Calculated properties

Ba2Ni3N2 [Cmce]; r²SCAN; volume 19.3 Å^3/atom
Rb3BiF6 [R-3]; r²SCAN; volume 23.7 Å^3/atom
AlBS3 [C2/m]; r2SCAN+rVV10; volume 16.2 Å^3/atom
NaNi2O4 [P21/m]; r²SCAN; volume 10.9 Å^3/atom
CsAlGeSi4 [P42/mmc]; r²SCAN; volume 23.9 Å^3/atom
MnFeO3 [R-3]; r²SCAN; volume 9.8 Å^3/atom
LiLaSnP2 [R3m]; r²SCAN; volume 26.0 Å^3/atom
MgSnP2 [Cmmm]; r2SCANh; volume 26.2 Å^3/atom
K2AgCuO4 [Cmmm]; r2SCAN+rVV10; volume 14.5 Å^3/atom
YAl4C4 [P-3m1]; r²SCAN; volume 12.4 Å^3/atom
CrVF6 [R-3]; r²SCAN; volume 11.9 Å^3/atom
Gd2MgTe4 [Imma]; r²SCAN; volume 33.0 Å^3/atom
CdTl3 [Pm-3m]; r²SCAN; volume 28.2 Å^3/atom
Mn4Co2GaSi [C2]; r²SCAN; volume 12.8 Å^3/atom
Ca3BeON2 [P4/mmm]; r²SCAN; volume 14.2 Å^3/atom
MgMnFeCl6 [Pnn2]; r2SCAN+U; volume 21.9 Å^3/atom
Sr2MnO3F [P4/nmm]; HSE; volume 13.7 Å^3/atom
NaMnAsO4 [Imma]; r2SCAN+U; volume 11.4 Å^3/atom [measured: NaMnAsO4 (Pnma): volume = 12.76 Å³/atom (diffraction)]
VMnB4 [P6/mmm]; r²SCAN; volume 7.9 Å^3/atom
Zn2NBr [Pnma]; GGA-PBE; volume 18.7 Å^3/atom
RbCrF4 [P4/mmm]; r2SCAN+U; volume 15.7 Å^3/atom
HgSe [P42/m]; r2SCAN+rVV10; volume 30.0 Å^3/atom [measured: HgSe (F-43m): volume = 28.07 Å³/atom (diffraction)]
Ba3BeS4 [I-43m]; r²SCAN; volume 26.0 Å^3/atom
ScVF6 [R-3]; r2SCAN+U; volume 14.1 Å^3/atom
Na2Mn3F12 [P312]; r2SCAN+U; volume 12.3 Å^3/atom
Hg3(AsO4)Br [P213]; r²SCAN; volume 17.2 Å^3/atom [measured: volume = 16.83 Å³/atom (diffraction)]
Sr2ZrCl8 [P21/c]; r2SCAN+rVV10; volume 27.1 Å^3/atom
Sc8Mg5Al7 [R-3m]; GGA-PBE; volume 20.3 Å^3/atom
NaMnVO4 [Pnma]; r2SCAN+U+rVV10; volume 12.2 Å^3/atom [measured: volume = 12.49 Å³/atom (293 K, diffraction)]
MgV2O6 [I4/mmm]; GGA-PBEsol; volume 27.6 Å^3/atom [measured: MgV2O6 (C2/m): volume = 11.28 Å³/atom (diffraction)]
RbAuSe [Pmma]; r²SCAN; volume 32.5 Å^3/atom [measured: RbAuSe (Cmcm): volume = 31.76 Å³/atom (diffraction)]
Rb2ZnFeO4 [I-4]; GGA-PBE; volume 16.7 Å^3/atom